First-principles data

When C$_{6}$H$_{12}$Cl$_{2}$HgN$_{4}$O$_{3}$ [P-1] is calculated with r²SCAN+D3(BJ) (remark: doubtful: the cell isn't fully relaxed), the calculated band gap is 3.31 eV.

We ran DFT-r2SCAN on WCu [Pmma] (on the lattice of WIr) and found that its density of states within about 0.2 eV of the Fermi level is 0.621 states/eV per atom and its mean Fermi velocity is 4.549 10⁵ m/s.

When ordered Al$_{2}$CS$_{0.5}$Se$_{0.5}$ [I-4] is calculated with MS2, the volume is 15.8 Å³/atom.

When CLiMn$_{3}$ [Pm-3m] is calculated with DFT (LDA), the net magnetic moment is 1.16 μB/atom.

When O$_{4}$V$_{2}$Zn [I4$_{1}$/amd] (at 2 GPa) is calculated with DFT-HSE06, the net magnetic moment is 0.00 μB/atom.

When Ba$_{2}$CaNbS$_{6}$ [C2/m] (at 2 GPa) is calculated with DFT-PBEsol, the volume is 23.8 Å³/atom.

When LiSc2BiO6 [R3] (R3 order with 25% unlike pairs) is calculated with DFT (LDA) (remark: doubtful: it includes the strain energy of another functional's geometry), the energy relative to the R3 order with 100% unlike pairs is -20.63 meV/atom.

When Ni$_{7}$PdPt$_{4}$ [P-1] is calculated with PET-OMat-S (machine-learned potential), the formation energy is -0.05 eV/atom.

We ran DFT-PBEsol on RePd2Co [I4/mmm] and found that its elastic constant C13 is 214.0 GPa, its elastic constant C33 is 417.2 GPa, its elastic constant C44 is 171.3 GPa, its Poisson's ratio (Hill average) is 0.306, its longitudinal speed of sound in a polycrystal is 5.599 km/s and its transverse speed of sound in a polycrystal is 2.958 km/s.

We ran DFT-r2SCAN on ordered Sr$_{0.8}$Ca$_{0.2}$Te [R-3m] (keeping the Ba$_{4}$CaTe$_{5}$ lattice) and found that its mean electron effective mass is 0.40 m_e.

When Pb$_{3}$S$_{8}$Sn$_{3}$Zn$_{2}$ [Cm] (keeping the Pb$_{3}$Cd$_{2}$Sn$_{3}$S$_{8}$ lattice) is calculated with DFT-PBEsol, the mean distance to the nearest neighbour is 2.584 Å and the mean distance from the Zn site to its 6 nearest neighbours is 2.786 Å.

When AgMn$_{2}$S$_{4}$Sn [I-42m] is calculated with v2-sregTM, the net magnetic moment is 0.00 μB/atom.

We ran MACE-MPA-0 (machine-learned potential) on Hf$_{2}$VW$_{3}$ [P4/mmm] and found that its lowest optical phonon at the zone centre (negative if imaginary) is 52.64 cm⁻¹.

We ran MS0 on CoNi7Si2 [I4/mmm] (remark: not the ground state) and found that its net magnetic moment is 0.39 μB/atom.

We ran rev-vdW-DF2 on W4Se5S3 [Cm] (-0.75% uniaxial strain along [010]) and found that its energy relative to the unstrained cell is 0.737 meV/atom and its uniaxial stress, positive in tension is -1.534 GPa.

We ran EAM (force field) on Ag$_{10}$AuPt [Cm] (+1.6% [010] uniaxial strain) and found that its energy relative to the unstrained cell is 2.025 meV/atom and its uniaxial stress, positive in tension is 2.402 GPa.

We ran SevenNet-l3i5 (machine-learned potential) on Cr$_{2}$N$_{5}$Ti$_{2}$V [R3m] and found that its formation energy is -1.06 eV/atom.

We ran DFT-PBEsol on Al$_{2}$P$_{6}$Sc [P6/mmm] and found that its reflectance at 589 nm is 65.74 %, its refractive index at 589 nm is 3.685, its extinction coefficient at 589 nm is 4.590, its refractive index at 193 nm is 0.821 and its extinction coefficient at 193 nm is 2.636.

When Ag$_{2}$NiS$_{4}$Sn [I-4] is calculated with PET-OMat-S (machine-learned potential), the shear modulus (Hill average) is 13.34 GPa, the Young's modulus (Hill average) is 37.08 GPa, the highest zone-centre vibration of the computed cell is 304.7 cm⁻¹ and the Poisson's ratio (Hill average) is 0.390.

When MoRu2Al6 [Fmmm] (+0.5% biaxial strain in the (001) plane) is calculated with DFT-r2SCAN, the density of states within about 0.2 eV of the Fermi level is 0.655 states/eV per atom, the energy relative to the unstrained cell is 0.683 meV/atom and the mean in-plane stress, positive in tension is 1.448 GPa.

We ran DFT-PBEsol on NiPd$_{2}$Sn [P4/mmm] and found that its density is 11.03 g/cm³, its mean distance to the nearest neighbour is 2.747 Å, its lattice constant a is 3.891 Å, its lattice constant c is 3.879 Å and its mean distance from the Ni site to its 12 nearest neighbours is 2.749 Å.

We ran r²SCAN+D3(BJ) on C$_{8}$H$_{28}$F$_{6}$N$_{2}$O$_{4}$V$_{2}$ [P-1] and found that its net magnetic moment is 0.04 μB/atom.

When AlGa$_{2}$NiRh$_{2}$Ti$_{3}$ [Amm2] is calculated with DFT-PBEsol, the volume is 14.3 Å³/atom.

When C$_{5}$H$_{4}$N$_{2}$O$_{3}$Te$_{2}$ [P-1] is calculated with rVV10 (remark: doubtful: the cell isn't fully relaxed), the volume is 13.5 Å³/atom.

We ran r²SCAN+D3(BJ) on AgGaP$_{2}$Se$_{6}$ [P-31c] ((0001) plane strained biaxially by -1%) and found that its volume is 23.1 Å³/atom. In the lab, unstrained AgGaP2Se6 (P-31c) shows a volume of 23.44 Å³/atom (diffraction).

When a two-dimensional crystal of C$_{3}$NH$_{5}$I (keeping the C$_{3}$NH$_{5}$Br lattice) is calculated with r²SCAN+D3(BJ), the hole mass (harmonic mean over directions) is 1.949 m_e.

We ran r²SCAN+D3(BJ) on CdI$_{6}$K$_{2}$Sn [R3] and found that its mean electron effective mass is 0.36 m_e.

We ran r²SCAN+rVV10 on ordered MoS$_{0.5}$SeTe$_{0.5}$ [P3m1] ((0001) plane strained biaxially by +2%) and found that its energy relative to the unstrained cell is 10.51 meV/atom and its mean in-plane stress, positive in tension is 4.047 GPa.

We ran HSE06+D3 on CClN [I4mm] (at 1.5 GPa) and found that its calculated band gap is 6.63 eV.

When C$_{4}$H$_{11}$NO$_{2}$S [Pmn2$_{1}$] (sheared by +3.38% between the [100] and [001] axes) is calculated with GW (G0W0@HSE06), the calculated smallest direct gap is 9.852 eV.

We ran SevenNet-0 (machine-learned potential) on YNiCu [Pmma] (+2% biaxial strain in the (100) plane) (remark: doubtful: it relaxed to a cell whose proportions differ from the given one's by over 8%) and found that its energy relative to the unstrained cell is 1.773 meV/atom and its mean in-plane stress, positive in tension is 0.769 GPa.

When CuOPTh [P4/nmm] is calculated with DFT-PBEsol, the reflectance at 589 nm is 43.26 %, the refractive index at 589 nm is 4.361, the extinction coefficient at 589 nm is 1.417, the refractive index at 193 nm is 2.527 and the extinction coefficient at 193 nm is 2.220.